Simulation summary

HSE06 run on C14 Cr2Ti, -3% biaxial strain parallel to (0001) finished: atomic volume = 12.6 A^3/atom [lab value: unstrained Cr2Ti (P63/mmc): volume = 14.05 Å³/atom (diffraction)]
HISS run on C26H26Br2N2O3 in P-1 finished: calculated band gap = 1.74 eV
r²SCAN run on Mn2Pt5Co in P3m1, +3% biaxial strain in the (0001) plane, other dimensions held finished: calculated band gap = 0.00 eV
HSE06 run on HgAlBSnO6 in R3 finished: calculated minimum direct band gap = 3.031 eV
rev-vdW-DF2 run on WSn2S5Se in Cm finished: DOS within ~0.2 eV of E_F = 0.239 states/eV per atom
r²SCAN run on Al6Cr6Mn in Immm finished: atomic volume = 14.0 A^3/atom
HSEsol run on Y2LaB6 in R-3m, +1% biaxial strain parallel to (0001) finished: DOS within ~0.2 eV of E_F = 0.323 states/eV per atom
LDA run on CrCdF6 in R-3 finished: largest single-site spin moment (m_max) = 1.798 μ_B
LDA run on ordered GeSe0.5Te0.5 in Cm, +1.5% biaxial strain parallel to (001) finished: calculated minimum direct band gap = 0.372 eV
PBEsol+SOC run on Pt5NiZn4 in P4/mmm finished: net spin moment = 0.07 μB/atom
HSE06 run on SnPb2S3 in Pmmn finished: E_form = -0.48 eV per atom
LMBJ run on 4H-GeC, uniaxial [0001] strain of -4.5% finished: directionally averaged hole effective mass (harmonic mean) = 0.431 m0
LDA run on Al4GaY2Si in Amm2, -0.75% biaxial strain parallel to (001) finished: DOS within ~0.2 eV of E_F = 0.241 states/eV per atom
LDA run on Cu2InSb in P4/mmm finished: E_form = 0.32 eV per atom
PBEsol run on CoMoSi in F-43m (remark: without LO-TO splitting) finished: highest optical phonon frequency at Γ = 330 cm^-1
PBEsol run on CuNi2Co3 in C2/m finished: net spin moment = 0.98 μB/atom
AM05+SOC run on NbRuCoAl in F-43m finished: net spin moment = 0.24 μB/atom
HSE06+D3 run on XeF2 in I4/mmm, at a pressure of 8 GPa finished: cell parameter a = 3.820 Å, cell parameter along the c axis = 6.838 Å, density = 5.634 g cm⁻³, average nearest-neighbor distance = 1.987 Å, shortest Xe nearest-neighbour distance = 1.987 Å, largest Xe–ligand distance in the first coordination shell = 1.987 Å [lab value: XeF2 (body-centered tetragonal, I4/mmm) at ambient pressure: a = 4.315, c = 6.995 Å; XeF2 (body-centred tetragonal, I4/mmm) at ambient pressure: density = 4.32 g/cm³ (298 K)]
HSE06 run on AgPt6Zr in P4/mmm, -1.2% biaxial strain parallel to (001) finished: calculated band gap = 0.00 eV
PBEsol run on Ni5Ru3 in Cmmm finished: DOS within ~0.2 eV of E_F = 1.585 states/eV per atom
PBEsol run on Al2Te5 in C2/m (remark: doubtful) finished: cell parameter along the c axis = 5.191 Å [lab value: a = 13.593, b = 4.153, c = 9.839 Å (cell quoted from ICSD 78941, on the paper's own axes)]
PBEsol run on H3GaNF3 in Aem2, +2.25% biaxial strain parallel to (010) finished: ΔE vs. the undeformed cell = 1.410 meV atom⁻¹, direction-averaged in-plane stress σ_ip (positive for tension) = 1.619 GPa
r2SCAN+rVV10 run on Ta3Sr4NaO12 in Im-3m finished: E_form = -3.20 eV per atom
PBEsol run on Ga2Ba3O6 in I4/mmm, at a pressure of 20 GPa finished: m_e* = 0.47 m0